Simulation summary

Within PET-OMAD-S (machine-learned potential), NiAs-type TiTe (space group P63/mmc) is found to have an enthalpy of formation of -0.69 eV atom⁻¹.
Within DFT (PBE), BaFe2HfO6 (space group R3) (-1% biaxial strain in the (10-10) plane) is found to have a net spin moment of 0.00 μB per atom.
Ag2NaPS4 (space group P-42_1m) was studied in DFT (r2SCAN) (remark: doubtful), where its directionally averaged hole effective mass (harmonic mean) equals 1.260 m_0.
Within DFT (PBE), KLaNb2O6 (space group P4/mmm) (-0.5% biaxial strain parallel to (100)) is found to have a unit-cell edge length c of 8.002 Å, a crystal density of 5.771 g/cm³, a nearest-neighbor distance averaged over all atoms of 2.175 Å, a minimum first-shell distance around O of 1.991 Å, a maximum distance from O to its first-shell neighbors of 2.048 Å and a relative change in the (100) interplanar spacing of 0.301 %.
Within DFT (r2SCAN), Cu2S6TeV3 (space group P-62m) is found to have a crystal density of 4.979 g/cm³, a nearest-neighbor distance averaged over all atoms of 2.329 Å, a unit cell dimension a of 5.496 Å, a unit-cell edge length c of 7.647 Å and an average distance from the Cu site to its 2 nearest neighbors of 2.306 Å.
Al2SnO5 (space group Pnma) was studied in MACE-MPA-0+D3(BJ) (machine-learned potential), where its K_0 equals 123 GPa.
Within CHGNet 0.3.0 (machine-learned potential), Cr3NiO6 (space group R3) (remark: not the ground state) is found to have a G_VRH of 54.48 GPa, an E_VRH of 144.3 GPa, a c11 of 218.6 GPa, a c12 of 118.0 GPa, a c13 of 103.0 GPa and a c33 of 167.3 GPa.
ordered OsGe0.25Si0.75 (space group R3) (+3% biaxial strain parallel to (11-20)) was studied in HSE06@PBE (remark: doubtful: the step to a band edge, which was taken from another method's bands, may not hold here), where its theoretical smallest valence-to-conduction band gap at the same k-point equals 0.725 eV.
Within DFT (LDA), GeSiN2O (space group P21) (+2% biaxial strain in the (100) plane) is found to have a strain energy of 7.126 meV per atom and an avg. in-plane stress (+ = tension) of 4.584 GPa.
Within DFT (PBEsol), ordered Mg0.75Zn0.25O (space group C2/m) is found to have a minimum first-shell distance around Zn of 2.134 Å and a maximum distance from Zn to its first-shell neighbors of 2.140 Å.
Within r2SCAN+D3(BJ), ordered ZrSe1.5Te0.5 (space group P3m1) (lattice parameters set to W2Se3Te values) is found to have a mean density of states in a window of roughly ±0.2 eV centred on E_F of 0.603 states/eV per atom.
Al4NiPtRu2 (space group R-3m) was studied in revTPSS, where its mean density of states in a window of roughly ±0.2 eV centred on E_F equals 0.365 states/eV per atom.
Within LAK, B2FeMn (space group P2_1/m) (+1% biaxial strain parallel to (001)) is found to have a theoretical band gap E_g of 0.00 eV.
Within MACE-MPA-0 (machine-learned potential), CaHfO2 (space group R3m) is found to have an enthalpy of formation of -2.62 eV atom⁻¹.
Within DFT (r2SCAN), monoclinic BiO3Sr (+4.5% (001) biaxial strain, out-of-plane dimension fixed) (remark: doubtful) is found to have a directionally averaged hole effective mass (harmonic mean) of 0.979 m_0 and a strain energy of 50.11 meV per atom.
Co4Fe3Ni2Sn3 (space group P-3m1) was studied in PET-OMat-S (machine-learned potential), where its K_0 equals 148 GPa.
MgO3Zn2 (space group I-4m2) (-0.5% biaxial strain parallel to (100)) was studied in HSE06@PBE, where its theoretical smallest valence-to-conduction band gap at the same k-point equals 3.248 eV. In the lab, MgO3Zn2 (alloy, P63mc) shows a band gap of 3.99 eV (film, optical transmission).
AlBi2FeO6 (space group R3) (+1% biaxial strain parallel to (0001)) was studied in DFT (r2SCAN) (remark: not the ground state; doubtful: two programs disagree under PBEsol), where its directionally averaged hole effective mass (harmonic mean) equals 2.187 m_0.
AsIn2P2Sc (space group P-6m2) was studied in DFT (LDA), where its enthalpy of formation equals -0.24 eV atom⁻¹.
Within optB88-vdW, alpha-PbO2-type O2Sn is found to have a theoretical smallest valence-to-conduction band gap at the same k-point of 1.055 eV. Measurements on O2Sn (Pbcn) find a band gap of 3.74 eV (film, optical transmission).
Bi2Te3 (space group R-3m) (-1.5% biaxial strain parallel to (0001)) was studied in DFT (LDA), where its strain energy equals 3.305 meV per atom and its avg. in-plane stress (+ = tension) equals -1.093 GPa.
Within PET-MAD-S 1.6 (machine-learned potential), B20 FeSi (+2% biaxial strain parallel to (111)) is found to have a strain energy of 11.94 meV per atom and an avg. in-plane stress (+ = tension) of 8.537 GPa.
Within DFT (PBEsol), Al4Nb3Ru8Ti (space group R-3m) (+1.2% biaxial strain parallel to (0001)) is found to have a mean density of states in a window of roughly ±0.4 eV centred on E_F of 0.277 states/eV per atom, a strain energy of 4.985 meV per atom and an avg. in-plane stress (+ = tension) of 4.927 GPa.
Within DFT (PBEsol), Ge3SSe3Sn (space group Pmm2) (external pressure of 2 GPa) is found to have a volume per atom of 21.6 Å^3/atom.